crystal & symmetry & case & theory & remark & result & observed \\
\hline
Ga$_{5}$Al$_{3}$N$_{5}$P$_{3}$ & P3m1 & gallium-site indium (site 4 of 5), sublattice concentration 1/15 & hybrid DFT (HSE06) & - & density of states within about 0.4 eV of the Fermi level 0.042 states/eV per atom & - \\
Na$_{2}$AuCoO$_{4}$ & Amm2 & neutral interstitial oxygen, 32-atom cell, μ$_{i}$ = μ$_{i}$(pure element) & DFT (r2SCAN) & not the ground state; doubtful & formation energy 0.34 eV & - \\
Zr$_{2}$RuRh & Amm2 & - & PET-OMAD-S (machine-learned potential) & - & volume 17.3 Å³/atom & - \\
Rh$_{3}$Sn(111) surface & Pm-3m & t$_{film}$ = 4.5 Å & DFT (PBEsol) & - & surface energy 1.66 J/m2 & - \\
Y4Ru4Ga & C2/m & - & MACE-MPA-0 (machine-learned potential) & - & formation energy -0.38 eV/atom & - \\
Sn$_{3}$Sb$_{2}$As & I4/mmm & - & HSE12 & - & calculated band gap 0.00 eV & - \\
K$_{2}$TaSnO$_{6}$ & Fm-3m & tin-site indium, sublattice concentration 1/4 & DFT (PBEsol) & - & substitution energy 2.49 eV & - \\
HfS$_{3}$ & P2$_{1}$/m & hafnium-site zinc, sublattice concentration 1/12 & HSE06+D3(BJ) & - & calculated widest gap near the Fermi level 1.162 eV; calculated gap between filled and empty levels 0.454 eV & undoped HfS3 (monoclinic P2_1/m, P21/m): band gap 2.45 eV (single crystal, UV-VIS absorption) \\
Ca2Ni4InSi3 & P-4m2 & neutral Si-on-Ni antisite (site 3 of 3), 30-atom cell, from the pure elements & AM05 & doubtful: it includes the strain energy of another functional's geometry & formation energy 0.25 eV & - \\
Ba12Al2Zn & I4/m & - & optB88-vdW & doubtful: it includes the strain energy of another functional's geometry & energy of mixing from Ba4Al and Ba4Zn in the I4/m structure -11.78 meV/atom & - \\
Cu4ZnCdGe2S4Te4 & P1 & - & MS2 & doubtful: it includes the strain energy of another functional's geometry & energy of mixing from Cu2CdGeS2Te2 and Cu2ZnGeS2Te2 in the C2 structure 3.557 meV/atom & - \\
Nb4CrSi3 & - & (101) film, about 9 Å thick & WC & - & density of states within about 0.2 eV of the Fermi level 0.665 states/eV per atom & - \\
Ag$_{2}$Cu$_{7}$ & R-3 & - & EAM (force field) & - & volume 13.2 Å³/atom & - \\
Mn$_{2}$VGeN & I4/mcm & - & BEEF-vdW & doubtful & formation energy -0.37 eV/atom & - \\
KAg$_{3}$Te$_{2}$(110) surface & C2/m & t$_{film}$ = 13.0 Å & hybrid DFT (HSE06) & - & calculated band gap 1.52 eV & - \\
TaVO$_{5}$ & P4/n & - & DFT (r2SCAN) & - & formation energy -2.83 eV/atom & - \\
Ta$_{3}$WMo$_{8}$(001) surface & Immm & t$_{film}$ = 9.5 Å & EAM (force field) & - & surface energy 2.34 J/m2 & - \\
CdHg$_{2}$Te$_{3}$(010) surface & Cc & t$_{film}$ = 20.7 Å & hybrid DFT (HSE06) & doubtful: it includes the strain energy of another functional's geometry & surface energy 0.19 J/m2 & - \\
MgNiN & P4/mmm & (110) surface, 11.0 Å film & DFT (r2SCAN) & - & density of states within about 0.2 eV of the Fermi level 0.385 states/eV per atom; spin polarisation near the Fermi level -24.13 % & - \\
BaSr$_{2}$Ca$_{4}$(11-20) surface & P3m1 & t$_{film}$ = 10.0 Å & DFT (r2SCAN) & - & density of states within about 0.2 eV of the Fermi level 1.349 states/eV per atom & - \\
MgZnCd4S2Se4 & Cm & - & hybrid DFT (HSE06) & - & energy of mixing from MgZn5S2Se4 and MgCd5S2Se4 in the Cm structure 3.638 meV/atom & - \\
Cu$_{2}$SiS$_{3}$ & Cmc2$_{1}$ & - & DFT-LDA & - & calculated widest gap near the Fermi level 1.256 eV; calculated gap between filled and empty levels 1.256 eV & Cu2SiS3 (Cc): band gap 2.56 eV (powder) \\
PuAl$_{2}$ & Fd-3m & plutonium-site lanthanum, sublattice concentration 1/16 & r²SCAN+SOC & doubtful: the moment doesn't fit the electron count, so bands are partly filled on this k-mesh & net spin moment of the cell 3.691 μB; largest spin moment on one atom 5.141 μB; largest orbital moment on one atom, in size 1.708 μB & - \\
YbFe$_{2}$Ge$_{2}$ & I4/mmm & germanium-site zinc, sublattice concentration 1/10 & PBEsol+SOC & 4f moments left out & density of states within about 0.4 eV of the Fermi level 0.778 states/eV per atom; net spin moment of the cell 17.57 μB; largest spin moment on one atom 1.998 μB; largest orbital moment on one atom, in size 0.065 μB & - \\